Calculated properties

Crystal; Symmetry; Method; Calculated band gap [eV]; experiment
Ir5Lu6Li25; Pmm2, no. 25; DFT (r2SCAN); 0.00; -
CdPbF6; R-3, no. 148; hybrid DFT (HSE06); 4.30; -
CeCl2F6; Immm, no. 71; hybrid DFT (HSE06); 1.96; -
RhCa2H4; I4/mmm, no. 139; DFT (r2SCAN); 0.00; -
HfNaRbO3; Cmcm, no. 63; hybrid DFT (HSE06); 5.26; -
WCsO3F; Cm, no. 8; PBE0; 4.07; -
Ti2MoCd; P4/mmm; r2SCAN+rVV10; 0.00; -
proton-ordered ice Ic (H2O); -; hybrid DFT (HSE06); 7.41; H2O (ice, P63/mmc): optical gap = 7.4 eV (ultraviolet absorption edge)
Ba2H2BrF; P3m1, no. 156; hybrid DFT (HSE06); 4.15; -
Sn5AsSe4; I4/m; DFT (r2SCAN); 0.00; -
Y2H2O; P-3m1; DFT (r2SCAN); 0.00; -
AlTlF4; P4/mmm, no. 123; r2SCAN+rVV10; 4.69; -
NbBiBa2O6; R-3, no. 148; evGW0; 3.48; NbBiBa2O6 (double perovskite, R-3): band gap = 2.8 eV (film, 300 K, UV-vis-NIR absorption)
NiK2S2; Ibam, no. 72; r2SCAN+rVV10; 0.81; -
NbAgK2S4; Fddd, no. 70; hybrid DFT (HSE06); 3.06; -
GeO2; P41212, no. 92; hybrid DFT (HSE06); 5.43; GeO2 (rutile, P42/mnm): band gap = 4.68 eV (10 K, optical absorption)